{"compound": "Sr₄Pd₃Ge", "space_group": "Pmm2", "method": "r²SCAN", "shear modulus [GPa]": 14.9, "Young's modulus [GPa]": 39.5, "Poisson ratio": 0.33, "density [g/cm³]": 5.43, "hydrostatic bulk modulus [GPa]": 37.9, "universal anisotropy index": 0.64}
{"compound": "Ga₂AlCrS₆", "space_group": "C2/c", "method": "r²SCAN", "shear modulus [GPa]": 47.1, "Young's modulus [GPa]": 119, "Poisson ratio": 0.27, "density [g/cm³]": 3.61, "hydrostatic bulk modulus [GPa]": 84.4, "universal anisotropy index": 0.43}
{"compound": "PtGeSe", "space_group": "P213", "experiment": "PtGeSe (orthorhombic, Pca21): density 10.52 g/cm³ (X-ray density)", "method": "r²SCAN", "shear modulus [GPa]": 78.5, "Young's modulus [GPa]": 197, "Poisson ratio": 0.26, "density [g/cm³]": 10.3, "hydrostatic bulk modulus [GPa]": 135, "universal anisotropy index": 0.22}
{"compound": "NbCuGe", "space_group": "P4/nmm", "method": "r²SCAN", "shear modulus [GPa]": 83.1, "Young's modulus [GPa]": 216, "Poisson ratio": 0.30, "density [g/cm³]": 8.61, "hydrostatic bulk modulus [GPa]": 178, "universal anisotropy index": 0.55}
{"compound": "CsNbCl₆", "space_group": "C2/c", "method": "r2SCAN+rVV10", "shear modulus [GPa]": 8.5, "Young's modulus [GPa]": 21.4, "Poisson ratio": 0.26, "density [g/cm³]": 3.24, "hydrostatic bulk modulus [GPa]": 14.8, "universal anisotropy index": 0.31}
{"compound": "Sr₂Pt₃InGa₄", "space_group": "P4̄m2", "method": "r²SCAN", "shear modulus [GPa]": 27.8, "Young's modulus [GPa]": 75.7, "Poisson ratio": 0.36, "density [g/cm³]": 9.29, "hydrostatic bulk modulus [GPa]": 91.5, "universal anisotropy index": 0.33}
{"compound": "LaIrGe₃", "space_group": "I4mm", "method": "r²SCAN", "shear modulus [GPa]": 55.1, "Young's modulus [GPa]": 142, "Poisson ratio": 0.29, "density [g/cm³]": 9.12, "hydrostatic bulk modulus [GPa]": 112, "universal anisotropy index": 0.10}
{"compound": "ZnS", "space_group": "P3m1", "experiment": "ZnS (F-43m): Poisson's ratio 0.32 (295 K, Voigt-Reuss-Hill average of measured elastic constants); ZnS (phase not stated): Young's modulus 74 GPa, density 4.08 g/cm³ (CVD), bulk modulus 77.1 GPa; ZnS (sphalerite, F-43m): shear modulus 31.5 GPa (298 K)", "method": "r²SCAN", "shear modulus [GPa]": 35.7, "Young's modulus [GPa]": 93.0, "Poisson ratio": 0.30, "density [g/cm³]": 4.13, "hydrostatic bulk modulus [GPa]": 78.5, "universal anisotropy index": 0.17}
{"compound": "LiSr₂SiO₄F", "space_group": "P2₁/m", "method": "r²SCAN", "shear modulus [GPa]": 53.0, "Young's modulus [GPa]": 133, "Poisson ratio": 0.25, "density [g/cm³]": 4.30, "hydrostatic bulk modulus [GPa]": 86.3, "universal anisotropy index": 0.59}
{"compound": "BaB4O7", "space_group": "Pmn21", "experiment": "BaB4O7 (monoclinic, P21/c): density 3.57 g/cm³ (single crystal)", "method": "r²SCAN", "shear modulus [GPa]": 129, "Young's modulus [GPa]": 308, "Poisson ratio": 0.20, "density [g/cm³]": 4.56, "hydrostatic bulk modulus [GPa]": 169, "universal anisotropy index": 0.07}
{"compound": "Sm(SeO₃)Cl", "space_group": "Pnma", "method": "r²SCAN", "shear modulus [GPa]": 18.7, "Young's modulus [GPa]": 48.4, "Poisson ratio": 0.30, "density [g/cm³]": 4.42, "hydrostatic bulk modulus [GPa]": 29.4, "universal anisotropy index": 7.2}
{"compound": "Mg₃CuGa₁₂", "space_group": "P4/mmm", "method": "r²SCAN", "shear modulus [GPa]": 6.4, "Young's modulus [GPa]": 18.5, "Poisson ratio": 0.45, "density [g/cm³]": 5.86, "hydrostatic bulk modulus [GPa]": 61.6, "universal anisotropy index": 8.7}